First-principles data

When As₄Ge₃ (P4̄3m) is calculated with HSE06, the calculated E_g^dir is 0.72 eV and the calculated band-gap energy (incl. SOC) is 0.62 eV.
Experiment gives SrCl2·6H2O (P321) a density of 1.93 g/cm³ (288 to 298 K). We ran r2SCAN+rVV10 on SrCl₂·6H₂O (P321) and found that its G is 10.7 GPa, its tensile modulus is 28.2 GPa, its Poisson's ratio is 0.31, its crystallographic density D_x is 2.05 g cm⁻³, its hydrostatic bulk modulus is 24.5 GPa and its universal elastic anisotropy index is 0.33.
When AuLa₅Pt₄ (Immm) is calculated with r2SCAN, the imaginary dielectric function ε_2 (interband only) at 3 eV is 7.7 and the imaginary dielectric function ε_2 (interband only) at 5 eV is 5.7.
When F₆KRb₂Sb (R3) is calculated with r2SCAN, the energy above the convex hull is 53 meV per atom, the cohesive energy (E_coh) is 3.81 eV per atom, the crystallographic density D_x is 3.77 g cm⁻³ and the ΔH_f (incl. SOC) is -2.791 eV per atom.
When HgInNa (P6̄m2) is calculated with r2SCAN, the unscreened Drude plasma energy is 5.68 eV, the smallest principal Drude plasma energy ħω_p is 5.00 eV, the lowest plasmon energy is 2.61 eV, the width of the transparency window above the plasmon is 0.00 eV, the localised surface plasmon Q factor (−ε_1/ε_2) for 633 nm light is 0.49 and the solar absorptivity of the opaque material is 27 %.
We ran r2SCAN on Al₆ScTi (P4/mmm) and found that its magnitude of the Ti quadrupole coupling constant is 5.02 MHz and its highest Ti NQR frequency is 1.08 MHz.
When Al₂MgPdSc₄ (R3̄m) is calculated with r2SCAN, the G is 43.8 GPa, the tensile modulus is 111 GPa, the Poisson's ratio is 0.27, the crystallographic density D_x is 3.81 g cm⁻³, the hydrostatic bulk modulus is 80.2 GPa and the universal elastic anisotropy index is 1.1.
When Hf2TaAlB8 (P6/mmm) is calculated with r2SCAN, the imaginary dielectric function ε_2 (interband only) at 0.5 eV is 45, the imaginary dielectric function ε_2 (interband only) at 0.75 eV is 29, the imaginary dielectric function ε_2 (interband only) at 1 eV is 28, the imaginary dielectric function ε_2 (interband only) at 1.25 eV is 28, the imaginary dielectric function ε_2 (interband only) at 1.5 eV is 27 and the imaginary dielectric function ε_2 (interband only) at 2 eV is 23.
When HfPtGa (P-62c) is calculated with r2SCAN, the first-neighbor distance r(Pt–Ga) is 2.60 Å and the first-neighbor distance r(Hf–Pt) is 2.78 Å.
Measurements on CoO (Fm-3m) find a volume of 9.68 Å³/atom (diffraction). When zinc-blende CoO (F-43m) is calculated with r2SCAN+U, the average volume per atom is 11.9 Å^3/atom.
When La2Rh4ZnSi3 (P-4m2) is calculated with r2SCAN, the number of 5d electrons per lanthanum atom in filled states is 2.2, the barycentre of the filled part of the La 5d band referenced to the Fermi energy is -2.88 eV, the number of 4f electrons per lanthanum atom in filled states is 0.2, the barycentre of the filled part of the La 4f band referenced to the Fermi energy is -2.09 eV, the number of 4d electrons per rhodium atom in filled states is 8.4 and the barycentre of the filled part of the Rh 4d band referenced to the Fermi energy is -2.96 eV.
When In₆SrY₅ (Immm) is calculated with r2SCAN, the imaginary dielectric function ε_2 (interband only) at 3 eV is 11 and the imaginary dielectric function ε_2 (interband only) at 5 eV is 5.6.
We ran r2SCAN on Y2Al2Ge3 (C2/m) and found that its yttrium 4d density of states at the Fermi energy per eV per yttrium atom is 1.02, its aluminum 3p density of states at the Fermi energy per eV per aluminum atom is 0.23, its germanium 4s density of states at the Fermi energy per eV per germanium atom is 0.049 and its germanium 4p density of states at the Fermi energy per eV per germanium atom is 0.25.
When BiLi₂Na (Fm3̄m) is calculated with r2SCAN, the energy above the convex hull is 0.0 meV per atom, the cohesive energy (E_coh) is 2.23 eV per atom, the crystallographic density D_x is 4.85 g cm⁻³ and the ΔH_f (incl. SOC) is -0.580 eV per atom.
We ran r2SCAN+U on CaFeO₆SnSr (F4̄3m) and found that its number of 2p electrons per oxygen atom in filled states is 5.2 and its barycentre of the filled part of the O 2p band referenced to the Fermi energy is -2.63 eV.
When K2InAs2 (C2/m) is calculated with r2SCAN+rVV10, the imaginary dielectric function ε_2 (interband only) at 0.5 eV is 1.0, the imaginary dielectric function ε_2 (interband only) at 0.75 eV is 0.71, the imaginary dielectric function ε_2 (interband only) at 1 eV is 1.7, the imaginary dielectric function ε_2 (interband only) at 1.25 eV is 2.3, the imaginary dielectric function ε_2 (interband only) at 1.5 eV is 2.6 and the imaginary dielectric function ε_2 (interband only) at 2 eV is 5.2.